Computed values

trigonal F3 Fr1 K2 in P-3m1, +1.2% uniaxial strain parallel to [0001] by SG4 -> lowest optical-branch frequency at the BZ center (negative for an imaginary mode) 47.18 cm^-1, ε∞ (isotropic average) 2.245, direction-averaged n(0) 1.498, linear birefringence (e-ray index minus o-ray index) -0.035
tetragonal Bi1 F4 Li1 in I41/amd by r²SCAN -> lowest optical-branch frequency at the BZ center (negative for an imaginary mode) -145.8 cm^-1, ε∞ (isotropic average) 2.777, direction-averaged n(0) 1.667, linear birefringence (e-ray index minus o-ray index) 0.067
tetragonal H2 N1 Na1 in P-421m, biaxially strained by -1.5% in the (001) plane by PBEsol+D3(BJ) -> lowest optical-branch frequency at the BZ center (negative for an imaginary mode) 163.3 cm^-1
orthorhombic Ge1 Si2 in Imma, -1% uniaxial strain parallel to [010] by r²SCAN -> lowest optical-branch frequency at the BZ center (negative for an imaginary mode) 109.5 cm^-1, Tr(κL)/3 at 300 K 59.89 W/(m·K), orientation-averaged phonon thermal conductivity at 300 K for isotopically pure material 67.53 W/(m·K)
YPd in Cmcm, -1.2% uniaxial strain along [010] by MEAM (force field) -> lowest optical-branch frequency at the BZ center (negative for an imaginary mode) 14.29 cm^-1
chalcopyrite ZnSnN2 in I-42d by GGA-PBEsol -> lowest optical-branch frequency at the BZ center (negative for an imaginary mode) 136.6 cm^-1, Tr(κL)/3 at 300 K 47.42 W/(m·K), lattice thermal conductivity κ⊥ (normal to c) at 300 K 46.30 W/(m·K), κL along the c axis at 300 K 49.66 W/(m·K), orientation-averaged phonon thermal conductivity at 300 K for isotopically pure material 54.81 W/(m·K)
tetragonal Ag1 Ca1 Si2 Zn1 in I-4m2, +3% equibiaxial strain in (001), other strain components zero by GGA-PBEsol -> lowest optical-branch frequency at the BZ center (negative for an imaginary mode) 72.63 cm^-1
orthorhombic Co2 Mo1 Nb3 in Fmm2 by PET-OMat-S (machine-learned potential) -> lowest optical-branch frequency at the BZ center (negative for an imaginary mode) 128.0 cm^-1
rhombohedral Ga5 P4 Sb1 in R3m, under 1.5 GPa pressure by PET-MAD-S 1.6 (machine-learned potential) -> lowest optical-branch frequency at the BZ center (negative for an imaginary mode) 44.01 cm^-1
tetragonal Fe2 Ta1 Zr1 in P4/mmm by HSE (remark: doubtful) -> lowest optical-branch frequency at the BZ center (negative for an imaginary mode) -59.11 cm^-1
tetragonal Ca4 Fe1 N2 Ni1 Pt2 in I4/mmm by MACE-MPA-0 (machine-learned potential) -> lowest optical-branch frequency at the BZ center (negative for an imaginary mode) 36.58 cm^-1
half-Heusler titanium cobalt antimonide, biaxially strained by +1.5% in the (001) plane by GGA-PBEsol -> lowest optical-branch frequency at the BZ center (negative for an imaginary mode) 222.9 cm^-1, Tr(κL)/3 at 300 K 21.31 W/(m·K), lattice thermal conductivity κ⊥ (normal to c) at 300 K 20.77 W/(m·K), κL along the c axis at 300 K 22.38 W/(m·K), orientation-averaged phonon thermal conductivity at 300 K for isotopically pure material 21.84 W/(m·K); vs lab value: unstrained TiCoSb (F-43m): thermal conductivity 25 W/(m K) (300 K); unstrained TiCoSb (half-Heusler, F-43m): thermal conductivity 24 W/(m K) (298 K)
tetragonal Ag1 In1 Se4 Zn2 in I-42m, -4.5% equibiaxial strain in (001), other strain components zero by GGA-PBEsol -> lowest optical-branch frequency at the BZ center (negative for an imaginary mode) 22.26 cm^-1
tetragonal Cd2 Hg1 Mg1 Te4 in P-42m, under 1 GPa pressure by HISS -> lowest optical-branch frequency at the BZ center (negative for an imaginary mode) 28.97 cm^-1
LaScSe3 in Pnma by r²SCAN -> lowest optical-branch frequency at the BZ center (negative for an imaginary mode) 39.05 cm^-1, ε∞ (isotropic average) 8.301, direction-averaged n(0) 2.881
tetragonal Bi2 Br1 Cl1 O2 in P4mm by GGA-PBEsol -> lowest optical-branch frequency at the BZ center (negative for an imaginary mode) 68.09 cm^-1, ε∞ (isotropic average) 6.497, direction-averaged n(0) 2.549, linear birefringence (e-ray index minus o-ray index) -0.354